Calculated properties

| Compound | Space group | Case | Functional | Remark | Result | measured |
|---|---|---|---|---|---|---|
| La<sub>2</sub>ScAg | P4mm | - | DFT-HSE06 | - | electronic DOS in a window of about ±0.2 eV centered on the Fermi energy 1.064 states/eV per atom; mean Fermi velocity ⟨v<sub>F</sub>⟩ 3.522 10⁵ m/s | - |
| Sc<sub>8</sub>Ta | I4/mmm | (001) surface, slab thickness = 6.7 Å | HSE03 | - | electronic DOS in a window of about ±0.2 eV centered on the Fermi energy 1.480 states/eV per atom | - |
| BaAl<sub>2</sub>Se<sub>2</sub>Te<sub>2</sub> | Cccm | - | DFT-r2SCAN | - | formation energy -1.3 eV atom⁻¹ | - |
| CoTeBr | Pmmn | neutral Te antisite on the Co site (TeCo), 24-atom cell, μ<sub>i</sub> = μ<sub>i</sub>(pure element) | BEEF-vdW | doubtful: it includes the strain energy of another functional's geometry | energy of formation 1.3 eV | - |
| CoMn<sub>2</sub>TiO<sub>6</sub> | R3 | Sn at the Mn position (SnMn) (site 1 of 2), 1-in-8 replacement | N12 | doubtful | energy of substitution 1.1 eV | - |
| Ti<sub>3</sub>Ga | Pmmn | (100) surface, slab thickness = 6.9 Å | r2SCAN+rVV10 | - | E<sub>vac</sub> − E<sub>F</sub> 4.4 eV | - |
| Pd<sub>2</sub>NiAu | P4/mmm | (110) surface, slab thickness = 7.9 Å | DFT-r2SCAN | - | average distance from each atom to its closest neighbor 2.592 Å; distance between the top and bottom atomic planes of the slab 6.150 Å; shortest interatomic distance 2.478 Å | - |
| rhombohedral Ni3Se2 | R32 | (10-10) surface, 10.3 Å film | DFT-r2SCAN | - | electronic DOS in a window of about ±0.2 eV centered on the Fermi energy 0.619 states/eV per atom | - |
| La2RhSn4 | Amm2 | (110) surface, 4.8 Å film | PET-OMat-S (machine-learned potential) | - | surface energy 0.8 J m-2 | - |
| CsTl<sub>3</sub>Cd<sub>2</sub>Ti<sub>2</sub>O<sub>8</sub> | P-4 | - | DFT-r2SCAN | - | volume per atom 19 Å^3/atom | - |
| sanmartinite (ZnWO<sub>4</sub>) | - | Lu at the W position (LuW), 1-in-4 replacement | DFT-r2SCAN | - | total magnetic moment per cell 3 Bohr magnetons; largest single-site spin moment (m<sub>max</sub>) 0.763 Bohr magnetons | - |
| Cu<sub>2</sub>I<sub>3</sub> | Cc | Hg at the Cu position (HgCu) (site 2 of 2), 1-in-12 replacement | DFT-PBEsol | - | electronic DOS in a window of about ±0.4 eV centered on the Fermi energy 0.720 states/eV per atom | - |
| CaPt<sub>6</sub>B<sub>2</sub> | P-31m | - | optB88-vdW | - | electronic DOS in a window of about ±0.4 eV centered on the Fermi energy 0.294 states/eV per atom | - |
| V<sub>7</sub>Ru<sub>5</sub> | Cmmm | (010) surface, slab thickness = 12.6 Å | DFT-PBEsol | - | surface energy 2.7 J m-2 | - |
| Ti<sub>2</sub>Pt<sub>3</sub>Zn | C2/m | (100) surface, slab thickness = 12.3 Å | WC | doubtful: it includes the strain energy of another functional's geometry | surface energy 2.0 J m-2 | - |
| HfIn<sub>2</sub> | - | (001) film, roughly 13 Å in thickness, outermost In sites occupied by Zn | DFT-PBEsol | - | E<sub>vac</sub> − E<sub>F</sub> 4.0 eV | - |
| Mg<sub>3</sub>Y<sub>3</sub>CuZnAl | P-6 | La at the Y position (LaY), 1-in-9 replacement | vdW-DF3-opt2 | doubtful: it includes the strain energy of another functional's geometry | energy of substitution 0.3 eV | - |
| Ni<sub>2</sub>AuZn | Pmmn | (100) surface, slab thickness = 8.5 Å | DFT-r2SCAN | doubtful: the cells may differ in a second way, such as a distortion that only some of them made, so their differences needn't come from the stated change | electronic DOS in a window of about ±0.2 eV centered on the Fermi energy 0.976 states/eV per atom | - |
| Hf6SiBi2 | P31m | - | DFT-HSE06 | - | electronic DOS in a window of about ±0.4 eV centered on the Fermi energy 0.400 states/eV per atom | - |
| HgZn<sub>4</sub>Te<sub>5</sub> | R3m | - | PET-OMAD-S (machine-learned potential) | - | formation energy -0.3 eV atom⁻¹ | - |
| Hf3Au2CuAl3 | P31m | neutral Al vacancy, 27-atom cell | DFT-HSE06 | - | electronic DOS in a window of about ±0.4 eV centered on the Fermi energy 0.315 states/eV per atom | - |
| CoNi<sub>5</sub>In<sub>2</sub> | I4/mmm | - | SevenNet-0 (machine-learned potential) | - | K<sub>0</sub> 157 GPa | - |
| TiV5Mn4 | P4/mmm | - | DFT (LDA) | doubtful: it includes the strain energy of another functional's geometry | formation energy -0.2 eV atom⁻¹ | - |
| hexagonal LaH<sub>3</sub>O<sub>3</sub> | P6<sub>3</sub>/m | neutral H vacancy (VH), 28-atom supercell | PBEsol+D3(BJ) | - | total magnetic moment per cell 1 Bohr magnetons; largest single-site spin moment (m<sub>max</sub>) 0.801 Bohr magnetons | - |
| LaAu2ZnGa | F222 | - | DFT-r2SCAN | - | electronic DOS in a window of about ±0.4 eV centered on the Fermi energy 0.568 states/eV per atom; Hill-averaged shear modulus G<sub>H</sub> 15.14 GPa; Hill Young's modulus E<sub>H</sub> 43.18 GPa; Poisson's ratio (Voigt–Reuss–Hill average) 0.426; longitudinal sound velocity v<sub>l</sub> (polycrystalline) 3.344 km s⁻¹; v<sub>t</sub> (polycrystal) 1.197 km s⁻¹ | - |
| Cd<sub>4</sub>SeTe<sub>3</sub> | Pc | neutral Te vacancy (VTe) (site 2 of 3), 32-atom supercell | DFT-r2SCAN | - | calculated widest DOS gap near the Fermi level E<sub>F</sub> 1.118 eV; calculated E<sub>LUMO</sub> − E<sub>HOMO</sub> 1.118 eV | - |
| In<sub>5</sub>Al<sub>3</sub>Sb<sub>8</sub> | Amm2 | Se at the Sb position (SeSb) (site 4 of 6), 1-in-16 replacement | DFT (LDA) | - | energy of substitution -0.2 eV | - |
| Ga<sub>2</sub>TeSe | P-1 | - | HSE06+D3(BJ) | - | calculated widest DOS gap near the Fermi level E<sub>F</sub> 1.117 eV; calculated E<sub>LUMO</sub> − E<sub>HOMO</sub> 1.117 eV | GaTe0.5Se0.5 (alloy, monoclinic, C2/m): band gap = 1.8 eV (nanostructure, photoluminescence) |
| Zr2Ti4TaMoGe4 | #107 | - | DFT-PBEsol | - | K<sub>0</sub> 158 GPa | - |
| Mg<sub>6</sub>Pt<sub>2</sub>Ag | P-3m1 | - | SevenNet-0 (machine-learned potential) | - | volume per atom 18 Å^3/atom | - |
| BaSrAu<sub>4</sub> | P6/mmm | (11-20) surface, slab thickness = 9.5 Å | PBEsol+D3(BJ) | doubtful: it includes the strain energy of another functional's geometry | surface energy 1.3 J m-2 | - |
| SrNiCuGa | R3m | - | DFT-PBEsol | - | electronic DOS in a window of about ±0.4 eV centered on the Fermi energy 0.551 states/eV per atom | - |